formula; symmetry; system; experimental value; theory; remark; result
NiBe8Si7As12P4; P1; -; -; DFT (r2SCAN); -; enthalpy of formation -0.28 eV/atom
AgCu2PS4; Pmn21; -; -; DD-r2SCANH with spin-orbit coupling; -; computed electronic band gap 2.46 eV
Dy5Zn3; P4/mmm; -; -; DFT (r2SCAN); -; "volumetric mass density 8.46 g/cm^3; decomposition energy ΔEd (compound minus competing phases) 28 meV/atom; D(EF) 1.00 per eV per atom"
NbW4; C2/m; (11-1) face; -; DFT (r2SCAN); -; surface formation energy 3.78 J/m^2
In5As3S3; Cm; -; -; r2SCAN+rVV10; -; "volumetric mass density 4.93 g/cm^3; decomposition energy ΔEd (compound minus competing phases) 37 meV/atom; cohesive energy 3.38 eV/atom"
VCuAl2; P4/mmm; -; -; DFT (r2SCAN); -; formation energy of the most stable exchange antisite pair 0.78 eV
TiNb4C4; C2/m; (101) face; -; DFT (r2SCAN); on (101), next to Nb; "activation barrier Ea for NH3(ads) dissociation calculated with the r2SCAN functional 0.54 eV; r²SCAN transition state energy for dissociative chemisorption of NH3 -0.414 eV; r2SCAN dissociative adsorption energy of NH3 (adjacent fragments) -3.26 eV"
ReAl6; Cmcm; -; -; DFT (r2SCAN); -; atomic volume 16.0 A^3/atom
Mn3Pt5; Cmmm; (110) face; -; DFT (r2SCAN); -; surface formation energy 2.07 J/m^2
yttrium oxyorthogermanate; C2/c; -; -; DFT (r2SCAN); -; "modulus of rigidity 53 GPa; Young's modulus 131 GPa"
Er3GaS6; Cmc21; -; band gap 3.08 eV (powder, optical absorption edge); hybrid DFT (HSE06); 4f levels left out; "computed smallest direct gap 3.10 eV; computed band gap including spin-orbit coupling 3.07 eV"
Hf3TiN; C2/m; (11-1) face; -; DFT (r2SCAN); -; adsorption energy of intact H2O (r²SCAN) -1.10 eV
CoIn2; Fddd; (111) surface; -; r2SCAN+rVV10; -; work function Φ 4.11 eV
KCd4As3; R-3m; (10-11) face; -; DFT (r2SCAN); -; surface formation energy 0.43 J/m^2
HfZr2; P6/mmm; -; -; DFT (r2SCAN); -; enthalpy of formation -0.03 eV/atom
LiCrTi2N4; Imma; -; -; DFT (PBEsol); -; "modulus of rigidity 182 GPa; Young's modulus 433 GPa"